{"formula": "LiAgCl2", "sg": "R-3m", "case": "+1.6% uniaxial strain along [1-100]", "xc": "HSE06@PBE", "calculated band gap [eV]": 4.14}
{"formula": "SiGeO4", "sg": "I41md", "xc": "AM05", "calculated band gap [eV]": 3.08}
{"formula": "InGa2BN4", "sg": "P3m1", "xc": "rev-vdW-DF2", "calculated band gap [eV]": 0.94}
{"formula": "Bi2As2Se3Te3", "sg": "Cm", "case": "on the lattice of Bi2Sb2Se3Te3", "xc": "HSE03", "remark": "doubtful: the step to a band edge, which was taken from another method's bands, may not hold here", "calculated band gap [eV]": 0.00}
{"formula": "Ga2InYO6", "sg": "R3", "xc": "LDA", "calculated band gap [eV]": 2.43}
{"formula": "Ba2ZrSnO6", "sg": "P4/mmm", "case": "P4/mmm order with 33% unlike pairs", "measured": "BaZr0.5Sn0.5O3 (alloy, Pm-3m): band gap = 4.2 eV (UV-vis diffuse reflectance at room temperature)", "xc": "SCAN", "calculated band gap [eV]": 2.96}
{"formula": "GeBi2Te4", "case": "nanosheet", "xc": "HSE03", "calculated band gap [eV]": 0.63}
{"formula": "SiGe", "sg": "R-3m", "case": "+1% biaxial strain parallel to (0001), zero out-of-plane strain", "measured": "Si0.5Ge0.5 (alloy, amorphous): optical gap = 1.45 eV (film, hydrogenated a-Si,Ge:H, about 50 at.% Ge, glow discharge, Tauc plot)", "xc": "GLLB-SC", "calculated band gap [eV]": 0.77}
{"formula": "PbZrBa2O6", "sg": "P4/mmm", "case": "uniaxial strain ε = +3% along [001]", "xc": "PBE", "calculated band gap [eV]": 0.33}
{"formula": "zinc blende copper monochloride", "case": "uniaxial strain ε = +2% along [001]", "measured": "unstrained CuCl (F-43m): band gap = 3.4 eV (0 K)", "xc": "GW (G0W0 from PBE)", "calculated band gap [eV]": 1.67}
{"formula": "Sn4NiAu3", "sg": "P-3m1", "xc": "revPBE", "calculated band gap [eV]": 0.00}
{"formula": "GST225", "sg": "Cm", "measured": "Ge2Sb2Te5 (hexagonal, P-3m1): optical gap = 0.5 eV", "xc": "HSE06", "calculated band gap [eV]": 0.00}
{"formula": "rock salt gadolinium(III) nitride", "case": "biaxially strained by +0.5% in the (110) plane", "measured": "GdN (Fm-3m): band gap = 0.95 eV (film, 95 nm, optical absorption)", "xc": "r²SCAN+D3(BJ)", "calculated band gap [eV]": 0.00}
{"formula": "hafnium(IV) oxide", "sg": "Pbca", "case": "biaxially strained by +2.4% in the (001) plane", "measured": "unstrained HfO2 (phase not stated): band gap = 5.8 eV (approximate)", "xc": "PBE", "calculated band gap [eV]": 3.97}
{"formula": "SnTiSr2O6", "sg": "Fm-3m", "case": "at the lattice parameters of Sr2ZrSnO6", "xc": "PBEsol+U", "calculated band gap [eV]": 2.37}
{"formula": "2H-AgInO2", "sg": "P63/mmc", "measured": "AgInO2 (3-layer polytype, R-3m): band gap = 2.05 eV (powder, diffuse reflectance)", "xc": "r2SCAN", "calculated band gap [eV]": 0.63}